Bi2S3 (R-3m) by HSE06 -> calculated minimum direct band gap 1.28 eV; vs experimental value: Bi2S3 (Pnma): smallest direct gap 1.7 eV (electrodeposited film)
Ca2Ga2Se2S3 (P1), (101) surface by r2SCAN -> surface energy per unit area 0.32 J m⁻²
Tb2SnS5 (Pbam) by r2SCAN+rVV10 -> V/N 20.7 Å^3/atom; vs experimental value: volume 20.64 Å³/atom (293 K, diffraction)
ZrTa2B4 (Immm), (112) surface by RPBE (remark: on (112), with the saddle 0.39 eV below the gas) -> dissociative adsorption barrier of gas-phase H2O (RPBE) 0.00 eV
LiAg3O2 (Ibam) by HSE06 -> calculated minimum direct band gap 1.84 eV
AgMg2InTe4 (I-42m) by the study of doping limits (r2SCAN, against HSE06's band edges) -> n-type doping limit below the conduction band minimum 0.439 eV, p-type pinning level E_pin − E_VBM 0.58 eV
GeV4Se8 (I-4m2) by r2SCANh -> V/N 21.5 Å^3/atom
Ho3GeSi4 (P-62c) by PBEsol -> ρ 7.39 g/cm3, formation energy ΔE_cp relative to the most competing phases 12 meV per atom, density of states at the Fermi energy 0.25 per eV per atom
Gd2PdAl3 (P21/m), (10-1) surface by r2SCAN -> surface energy per unit area 1.08 J m⁻²
TiRhCu2 (P4mm) by r2SCAN+rVV10 -> formation energy from the elements -0.31 eV atom⁻¹
Sr2AlGe3 (Pnma), (210) surface by r2SCAN -> surface energy per unit area 0.68 J m⁻²
RaSrTi2O6 (P4/mmm) by HSE06 -> V/N 12.4 Å^3/atom
K2TiO3 (Cmcm), (110) surface by r2SCAN+rVV10 -> ionization potential 3.04 eV
HfPd5Si (P4/mmm), (101) surface by r2SCAN -> surface energy per unit area 1.80 J m⁻²
CdAsP (Pna2_1) by HSE06 with spin-orbit coupling where it matters, averaged at 300 K, over all directions -> ⟨m_h*⟩ (HSE06) 0.76 m₀
CdAlSbTe (Pmn21) by HSE06 -> calculated E_g 1.73 eV
HoAsO4 (I4_1/amd) by r2SCAN (on a learned potential's structures, which DFT didn't relax again where its forces were small, with any size correction from that potential's own relaxations) -> migration energy E_m of Cu_i along the easiest route 0.008 eV
9R-BaMnO3 (R-3m), (10-11) surface by r2SCAN (remark: on (10−11), with the saddle 0.85 eV below the gas) -> r2SCAN activation energy for H2O dissociation from the gas phase 0.00 eV
Ca5Pt3 (I4/mcm), (211) surface by r2SCAN+rVV10 -> surface energy per unit area 0.84 J m⁻²
SrMg4Ag (Cmcm), (061) surface by r2SCAN -> work function φ 3.23 eV
Ni16Sn15SiO48 (R3) by r2SCAN+U -> bulk modulus K 184 GPa
CuZn2AlTe4 (I-42m), point defect Sb_Te by r2SCAN, against HSE06's band edges -> distance of the deepest charge transition level from the closer band edge 0.53 eV, depth of the impurity acceptor level above the top of the valence band 0.53 eV
AgRhO2 (P63/mmc) by r2SCAN+U+rVV10 -> formation energy from the elements -0.77 eV atom⁻¹
Na2SiO3 (Cmc2_1) by r2SCAN -> r2SCAN high-frequency relative permittivity 2.33
Ag2In2Te3S (C2) by r2SCAN+rVV10 (remark: no self-trapped carrier was found) -> STH binding energy 0.00 eV
PaMnSi2 (Pnma) by r2SCAN -> magnetization M 0.00 μB per atom
Cd2SnGeP4 (I-4) by r2SCAN+rVV10 -> V/N 23.7 Å^3/atom
monoclinic LaVO4 by a fit to the RPA's screening (on r2SCAN's bands) -> screening parameter 1.39 Å⁻¹
Pd2HfGa (P6_3/mmc) by r2SCAN -> formation energy from the elements -0.77 eV atom⁻¹
B2 NiGa by r2SCAN -> shear elastic modulus 51 GPa, Young's modulus 140 GPa
PbMg7Sb8F40 (P1) by r2SCAN -> bulk modulus K 44 GPa
Ba2YNbO6 (Fm-3m) by r2SCAN -> ρ 6.06 g/cm3, formation energy ΔE_cp relative to the most competing phases -68 meV per atom, cohesive energy E_c 6.55 eV atom⁻¹; vs experimental value: density 6.11 g/cm³